Simulation summary

## CdBaCO3F2 in P6_3/m, hexagonal
r2SCAN results
effective mass of electrons: 0.52 mₑ

## InSr2SbO6 in C2/m, monoclinic
PBEsol results
frequency of the lowest Γ-point optical mode (negative values denote imaginary frequencies): 77.91 cm⁻¹
average ε∞: 4.380
zero-frequency electronic refractive index (directional average): 2.093

## Cu3PO4 in P-43m, cubic
r2SCAN results
ΔHf: -1.18 eV/atom

## AlGa2ScN4 in P-42m, tetragonal
mBJ results
effective mass of electrons: 0.32 mₑ

## Ti3ZrGe2 in I4mm, tetragonal
PET-OMAD-S (machine-learned potential) results
ΔHf: -0.73 eV/atom

## Ti2CaSe5 in C2, monoclinic
r2SCAN results
density: 4.404 g/cm3
average distance from each atom to its closest neighbor: 2.487 Å
cell length a: 21.16 Å
b-axis length: 5.074 Å
c-axis length: 11.38 Å
cell angle beta (conventional cell): 100.5 °

## Sn2Ti in I4/mcm, tetragonal
r²SCAN+D3(BJ)-ATM results
DOS within ~0.4 eV of EF: 0.580 states/eV per atom

## AlZnRbBr6 in P312, trigonal
r2SCAN results
ΔHf: -1.44 eV/atom

## HgCd4Se5 in R3m, rhombohedral, at 2 gigapascals
HSE06 results
frequency of the lowest Γ-point optical mode (negative values denote imaginary frequencies): 20.26 cm⁻¹

## Sc2CaSe4 in I422, tetragonal
DD-r²SCANH results
calculated band gap Eg: 2.57 eV

## Sn2Au2Ba in P2_1/m, monoclinic
HSE06 results
ΔHf: -0.61 eV/atom

## WVTiSi6 in Fmm2, orthorhombic
LDA results
ΔHf: -0.48 eV/atom

## GeSi2 in P-3m1, +0.5% biaxial strain in the (0001) plane
PBEsol on HSE06 bands + spin-orbit coupling results
remark: doubtful
direction-averaged μe at 300 K: 1236 cm2/V·s
electron mobility at 300 K averaged over directions in the strained plane: 1287 cm2/V·s
electron mobility μe normal to the strain plane at 300 K: 1133 cm2/V·s
p-type carrier mobility at 300 K (orientational average): 1467 cm2/V·s
average hole mobility in the strained plane at 300 K: 914.1 cm2/V·s
p-type carrier mobility at 300 K, perpendicular to the plane of applied strain: 2572 cm2/V·s

## WSSe in R3m, +1.5% biaxial strain in the (0001) plane, other dimensions held
r²SCAN+D3(BJ) results
frequency of the lowest Γ-point optical mode (negative values denote imaginary frequencies): 202.7 cm⁻¹

## Nb2VRh in P4/mmm
PBEsol results
DOS within ~0.2 eV of EF: 0.886 states/eV per atom
average vF: 2.949 10⁵ m/s

## Ga3InSc2N6 in Pm, monoclinic
HSE06 results
volume: 10.5 Å³ per atom

## CoTiGe in P-62m, hexagonal, +2.4% biaxial strain parallel to (0001)
WC results
spin polarisation near the Fermi level: 11.59 %
maximum spin magnetic moment on a single atom: 0.416 μ_B

## metacinnabar (HgS)
HSE06 results
calculated band gap Eg: 0.42 eV
measured: HgS (F-43m): optical gap 0.54 eV (film, absorption edge from transmission and reflection)

## YTeBr in P4/nmm, tetragonal, cell parameters taken from YTeCl
r2SCAN results
average distance from each atom to its closest neighbor: 3.001 Å
average of the 8 shortest interatomic distances from the Br site: 3.024 Å

## Nb2LiNaO4 in P-6m2, hexagonal, 2/2 SL
r2SCAN results
calculated band gap Eg: 1.78 eV

## PbSn2Ca3Se6 in C2/m, monoclinic
GW (G0W0 from r²SCAN) results
calculated minimum direct band gap: 0.216 eV

## InPd6Ti in P4/mmm, tetragonal
PBEsol results
remark: without LO-TO splitting
highest-frequency Γ mode without LO–TO splitting: 224 cm⁻¹

## MoPt2-type Pt2V, under biaxial strain of +2% in the (001) plane, other dimensions fixed
r2SCAN results
remark: without LO-TO splitting
highest-frequency Γ mode without LO–TO splitting: 200 cm⁻¹

## Zn3HgMg2O6 in P3m1, trigonal
AM05 results
remark: doubtful: the gap is so narrow that the bands may be crossed or inverted
calculated minimum direct band gap: 0.033 eV